| Compound | Space group | Case | Method | Remark | Result | lab value |
|---|---|---|---|---|---|---|
| Ir3Mn | Cmcm | ε_biax = +1% in the (001) plane | DFT (PBEsol) | - | longest Ir bond length in the first coordination shell 2.769 Å; (001) out-of-plane strain -0.601 % | - |
| Li2NaF3 | I4/mmm | uniaxial [001] strain of +2% | rSCAN | - | calculated band-gap energy 8.07 eV | - |
| L10 MnPd | P4/mmm | +1.5% shear strain between [100] and [001] | DFT (PBE) | - | nearest-neighbor distance averaged over all atoms 2.705 Å; shortest bond length from Mn to its first coordination sphere 2.705 Å; longest Mn bond length in the first coordination shell 2.848 Å | - |
| wurtzite cadmium monosulfide | P63mc | sheared by +4.5% between the [11-20] and [0001] axes | DFT (PBE) | - | nearest-neighbor distance averaged over all atoms 2.564 Å; shortest bond length from Cd to its first coordination sphere 2.564 Å; longest Cd bond length in the first coordination shell 2.575 Å | - |
| Ni6PtMn | Fm-3m | uniaxial [001] strain of +2.25% | DFT (PBE) | doubtful | spin polarization around the Fermi energy -53.87 % | - |
| ZrHf3N2 | Cc | - | DFT-LDA | doubtful: it includes the strain energy of another functional's geometry | formation energy -1.48 eV atom⁻¹ | - |
| InAlN2 | Cm | +3.6% uniaxial strain along [010] | HSE06@PBE | - | calculated band-gap energy 2.18 eV | Al0.5In0.5N (alloy, wurtzite, P63mc): optical gap 2.56 eV (film, sputtered on sapphire, degenerate n-type 10^20-10^21 cm-3, Burstein-Moss shifted) |
| dimercury oxide | Pn-3m | same cell size and shape as Ag2O | WC | without LO-TO splitting | maximum zone-center phonon frequency (no LO-TO splitting) 563 cm-1 | - |
| Mo2PTe2 | R-3m | - | DFT-LDA | - | density of electronic states g(E) within roughly 0.2 eV on either side of the Fermi level 1.079 states/eV per atom; maximum atom-resolved spin moment 0.000 μ_B | - |
| Ni3IrFe2B6 | Amm2 | - | SevenNet-0 (machine-learned potential) | doubtful: it relaxed to a cell whose proportions differ from the given one's by over 8%; without LO-TO splitting | maximum zone-center phonon frequency (no LO-TO splitting) 796 cm-1 | - |
| tellurium-I | - | at 1.5 GPa | PBE+D3(BJ) | - | lattice parameter a 4.216 Å; length of lattice vector c 5.954 Å; mass per unit volume 6.936 g/cc; nearest-neighbor distance averaged over all atoms 2.912 Å | Te (hexagonal (A8), P3121) at ambient pressure: a = 4.457, c = 5.929 Å (293 K); Te (hexagonal-rhombohedral, P3121) at ambient pressure: density 6.25 g/cm³ |
| CuAgCl2 | P3m1 | - | GFN1-xTB (tight binding) | without LO-TO splitting | maximum zone-center phonon frequency (no LO-TO splitting) 261 cm-1 | - |
| Al3GaN4 | Pm | (010) biaxial strain, ε_∥ = +2%, ε_⊥ = 0 | DFT (PBEsol) | - | frequency of the lowest Γ-point optical mode (negative values denote imaginary frequencies) 170.3 cm-1; one-third of the trace of the high-frequency dielectric tensor 4.974; mean long-wavelength refractive index 2.230 | - |
| ZrSSe | - | sheet | vdW-DF-C09 | doubtful | CBM depth below vacuum 5.13 eV | - |
| Nb2SrBa3O9 | P-3m1 | - | SevenNet-0 (machine-learned potential) | - | cell volume per atom 16.4 Å^3/atom | Nb2SrBa3O9 (P63/mmc): volume 16.33 Å³/atom (diffraction) |
| AgNaF2 | P3m1 | - | r2SCAN meta-GGA | - | formation energy -2.07 eV atom⁻¹ | - |